| compound | space group | system | theory | remark | result | experimental value |
|---|---|---|---|---|---|---|
| ordered GeSe0.5S0.5 | Pmc21 | hole transport | r²SCAN + SOC | The undoped crystal's own electrons and holes change the coefficient by 10 μV/K or more up to 10¹⁸ per cm³ at 900 K, and the second set's often at heavier doping and lower temperature too. Those values hang on the gap, and on giving electrons and holes the same relaxation time. r2SCAN usually makes a gap too narrow. HSE06 gives these bands a gap of 1.51 eV | 900 K Seebeck coefficient when doped to 1e+18 carriers per cubic centimeter 692 μV/K; 900 K Seebeck coefficient when doped to 1e+19 carriers per cubic centimeter 533 μV/K; 900 K Seebeck coefficient when doped to 1e+20 carriers per cubic centimeter 337 μV/K; 900 K Seebeck coefficient when doped to 1e+21 carriers per cubic centimeter 153 μV/K | - |
| sodium trichloromercurate | Pnma | - | r²SCAN+rVV10 and r²SCAN | - | band center of the strongest IR absorption 160 cm^-1; integrated molar absorption coefficient of the strongest IR band 120 km/mol; IR intensity summed over all modes 600 km/mol; highest polar LO phonon frequency 346 cm^-1 | - |
| TlZn(SO4)Cl | P21/c | - | r²SCAN | - | average volume per atom 18 Å^3/atom | volume 17.54 Å³/atom (diffraction) |
| Cd3BeS4 | I-42m | - | r²SCAN | - | phonon free energy F_ph(50 K) 41 meV/atom; phonon free energy F_ph(100 K) 37 meV/atom; phonon free energy F_ph(200 K) 19 meV/atom; phonon free energy F_ph(298 K) -9 meV/atom; phonon free energy F_ph(600 K) -133 meV/atom; phonon free energy F_ph(1000 K) -357 meV/atom | - |
| bridgmanite (MgSiO3) | Pnma | - | r²SCAN | without LO-TO splitting | highest-frequency Γ mode without LO–TO splitting 862 cm^-1 | MgSiO3 (R-3): highest zone-centre phonon 802 cm⁻¹ (powder, 293 K, Raman spectroscopy) |
| Sn3F8 | P21/c | - | r²SCAN and r²SCAN+rVV10 | - | static relative permittivity 15 | - |
| CaAg2SiTe4 | I-42m | - | r²SCAN and r²SCAN+rVV10 | - | highest frozen-ion linear electro-optic coefficient 5.03 pm/V | - |
| dithallium carbonate | C2/m | electrons in the conduction band | r²SCAN + SOC | - | 600 K Seebeck coefficient when doped to 1e+18 carriers per cubic centimeter -598 μV/K; 600 K Seebeck coefficient when doped to 1e+19 carriers per cubic centimeter -401 μV/K; 600 K Seebeck coefficient when doped to 1e+20 carriers per cubic centimeter -214 μV/K; 600 K Seebeck coefficient when doped to 1e+21 carriers per cubic centimeter -89 μV/K | - |